Task: estimate the the study of adsorption in HSE06 (starting from r2SCAN+rVV10's structures) result for the (010) facet of Tb₂Te₃ [Fddd].
Answer: adsorption energy of O by HSE06 0.56 eV, adsorption energy of S by HSE06 -0.19 eV and adsorption energy of O less that of S by HSE06 0.75 eV

Q: What does r2SCAN+rVV10 give for CuC₆O₄N₆H₄ [P2₁/c]?
A: The formation energy is -0.36 eV/atom.

Task: estimate the HSEsol result for monoclinic K₃YF₆.
Answer: volume 18.2 Å³/atom

Q: What does r2SCAN meta-GGA give for Cs₂Li₂TiO₄ [P1̄]?
A: The formation energy is -2.43 eV/atom.

Task: estimate the r2SCAN meta-GGA result for Cu₅Ga₉Se₁₆ [P4̄m2].
Answer: magnetic moment 0.00 μB/atom

Q: What does r2SCAN meta-GGA give for an interstitial fluorine atom in Zr₂TiC₂ [C2/m]?
A: The binding energy of one added F atom is 4.57 eV, the volume that one added F atom takes up is 3.1 Å³ and the change of the cell's net moment with one F atom added is 0.00 μB.

Task: estimate the RPBE result for the (010) facet of ordered CdTe₀.₇₅Se₀.₂₅ [Pmm2] (remark: relaxed again to a volume 10% larger than its try's).
Answer: adsorption energy of C by RPBE 5.66 eV

Q: What does r2SCAN+rVV10 give for CuGePSe [R3m]?
A: The shear modulus is 34 GPa and the Young's modulus is 90 GPa.

Task: estimate the r2SCAN meta-GGA result for YIn [R3m] (no spin).
Answer: formation energy -0.55 eV/atom

Task: estimate the HSE06 hybrid DFT result for SmBiO₄ [C2/c] (remark: 4f levels left out).
Answer: calculated band gap 2.25 eV

Task: estimate the r2SCAN meta-GGA result for the (111) facet of UPt [Cmcm].
Answer: work function 3.28 eV

Task: estimate the r2SCAN meta-GGA result for Pr₂Rh₃Ge [R3̄m].
Answer: bulk modulus 136 GPa

Q: What does r2SCAN meta-GGA give for the (102) surface of Ag2CuSbS4 [I-42m]?
A: The surface energy is 0.33 J/m2.

Q: What does r2SCAN meta-GGA give for SrPt₂Zn₄ [P4₂/mnm]?
A: The magnetic moment is 0.00 μB/atom.

Task: estimate the r2SCAN meta-GGA result for Mn2Ti3O8 [P4332].
Answer: density 4.11 g/cm³, energy above competing phases 18 meV/atom and cohesive energy 6.25 eV/atom

Q: What does r2SCAN meta-GGA give for Li₂GeF₆ [P321]?
A: The magnetic moment is 0.00 μB/atom.

Q: What does G0W0 from r2SCAN, before the exciton give for Ag₃Hg₂In₃Te₈ [P4̄]?
A: The calculated band gap by G0W0, before the exciton is 0.52 eV.

Q: What does HSE06 hybrid DFT give for Bi₃B₅O₁₂ [Pnma]?
A: The calculated least direct gap is 4.91 eV and the calculated band gap with spin-orbit coupling is 4.26 eV.

Q: What does r2SCAN meta-GGA give for V54O [P4/mmm] (no spin)?
A: The volume is 13.1 Å³/atom.

Q: What does the study of adsorption in HSE06+D4 (starting from r2SCAN's structures) give for the (110) surface of Cd2V2O7 [C2/m]?
A: The adsorption energy of H by HSE06+D4 is -0.355 eV.

Q: What does r2SCAN meta-GGA give for Sr₃BiO₆ [R3̄]?
A: The formation energy is -2.18 eV/atom.

Q: What does r2SCAN meta-GGA give for NbSi2 [Cmcm]?
A: The formation energy is -0.40 eV/atom.
Experimentally, NbSi2 (hexagonal, P6222) has a formation enthalpy of -138.1 kJ/mol (298 K).

Task: estimate the r2SCAN meta-GGA result for the (123) facet of ordered BeSn₀.₅Si₀.₅P₂ [I4̄] (remark: may be polar).
Answer: surface energy 1.18 J/m2

Task: estimate the DD-RSH-CAM with spin-orbit coupling result for BaAu₂SnS₄ [C222₁].
Answer: calculated excess of the least direct gap over the band gap by DD-RSH-CAM 0.38 eV

Q: What does r2SCAN meta-GGA give for MnCoSn4 [I422]?
A: The bulk modulus is 74 GPa.

Task: estimate the HSE06 hybrid DFT result for BaZn₂As₂ [P3̄m1].
Answer: calculated band gap 0.94 eV
In experiments on BaZn2As2 (tetragonal ThCr2Si2-type (beta), I4/mmm), the band gap is 0.23 eV (ceramic, four-probe dc conductivity).

Task: estimate the r2SCAN+rVV10 result for MgSnAsP [I2₁2₁2₁].
Answer: energy of the cheapest swap of two unlike atoms 0.84 eV

Q: What does r2SCAN meta-GGA give for NaScP₂S₆ [Fdd2]?
A: The volume is 25.4 Å³/atom.

Q: What does GW (G0W0 from HSE06) give for As₄Se₃ [Pnma] (start: HSE06)?
A: The calculated band gap is 2.62 eV.

Q: What does r2SCAN meta-GGA give for the (31-4) surface of ScTi2O5 [C2/c]?
A: The work function is 4.16 eV.

Task: estimate the r2SCAN meta-GGA result for a neutral missing silver atom in Ag₃TaS₄ [P4̄3m] (Ag-rich).
Answer: formation energy 1.05 eV

Task: estimate the r2SCAN meta-GGA result for Ac₂O₃ [P3̄m1].
Answer: static dielectric constant 24.1